Calculated properties

According to DFT-LDA, Fe2 Ga4 Sc1 (space group I4/mmm) (external pressure of 8 GPa) has a magnetization M of 0.45 μB/atom. According to GGA-PBEsol, Ag2 Mg1 S4 Sn1 (space group I222) has a CBM effective mass of 0.43 mₑ. At the vdW-DF-C09 level, Ag1 Al4 Co1 Ni1 Pt1 (space group Pmmm) shows a D(E) averaged from about 0.2 eV below to about 0.2 eV above E_F of 0.444 states/eV per atom, an electron spin polarization in an energy window around E_F of -7.19 % and a highest spin moment of any atom of 0.283 μ_B. According to PBEsol+DMFT, F6 In1 Pd1 (space group C2/m) has a largest long-lived d-shell local moment in the paramagnetic state of 0.891 μ_B and a maximum equal-time d-shell moment of 1.159 μ_B. At the SevenNet-l3i5 (machine-learned potential) level, Al6 B1 Sb8 Sc1 (space group P3m1) shows a formation enthalpy of -0.06 eV/atom. At the SevenNet-0 (machine-learned potential) level, Ge1 Hf2 O8 Si1 (space group I-4) (ε_biax = +1.5% in the (001) plane, all other strains zero) shows an E_strained − E_unstrained of 8.044 meV per atom and a half-trace of the in-plane stress tensor (compression negative) of 8.159 GPa. According to HSE06 hybrid DFT, hexagonal ε-niobium nitride has a D(E) averaged from about 0.2 eV below to about 0.2 eV above E_F of 0.407 states/eV per atom. At the PBEsol+DMFT level, Ge1 Ru3 (space group Fm-3m) shows a largest long-lived d-shell local moment in the paramagnetic state of 0.664 μ_B, a maximum equal-time d-shell moment of 1.657 μ_B and a quasiparticle mass enhancement 1/Z of 1.518. At the SevenNet-l3i5 (machine-learned potential) level, Ge1 Lu1 Zn1 (space group P63/mmc) (remark: without LO-TO splitting) shows a maximum zone-center phonon frequency (no LO-TO splitting) of 237 cm^-1. According to GGA-PBEsol, SrTaH7 (space group P21/m) has a hole effective mass (harmonic mean over directions) of 0.848 mₑ. According to GGA-PBEsol, GaAl3P3Bi (space group R3m) (remark: doubtful: the gap is so narrow that the bands may be inverted) has a hole effective mass (harmonic mean over directions) of 0.212 mₑ. Measurements on CdSe (hexagonal, P63mc) find a band gap of 1.7 eV. According to evGW0@r2SCAN, CdSe (space group I-43m) has a calculated direct gap E_g,dir of 2.199 eV and a median energy of optical transitions of 6.034 eV. At the HSE06 hybrid DFT level, CaPb4Se5 (space group I4/m) shows a calculated direct gap E_g,dir of 1.599 eV and a median energy of optical transitions of 3.634 eV. In experiments on C3H12GaN (R3m) at ambient pressure, the volume is 9.78 Å³/atom (150 K, diffraction). At the HSE06+D3 level, C3H12GaN (space group R3m) (external pressure of 4 GPa) shows a volume per atom of 7.5 Å³ per atom. According to evGW0@PBEsol, F1 H4 In1 Na2 O4 (space group P4/nmm) has a calculated bandgap of 6.57 eV. At the PET-OMAD-S (machine-learned potential) level, Se4 W1 Zn1 (space group Cc) shows a volume per atom of 22.3 Å³ per atom.